With r2SCAN meta-GGA, we obtain for the (100) face of tetragonal Ta9Ba8O27 [#123] a surface energy γ of 1.13 J/m^2.

Calculations on trigonal Zn3RhSb3 [#162] with r²SCAN+rVV10 yield a net spin moment of 0.00 Bohr magnetons per atom.

In experiments on Mg10Si3O14F4 (Pnnm), the volume is 9.83 Å³/atom (diffraction). With r2SCAN meta-GGA, we obtain for Mg10Si3O14F4 [Pnnm] a volume of 9.8 Å^3/atom.

Calculations on ScF3 [P6/mmm] with DD-r²SCANH yield a bandgap difference (lowest direct − fundamental, DD-r2SCANH) of 0.37 eV.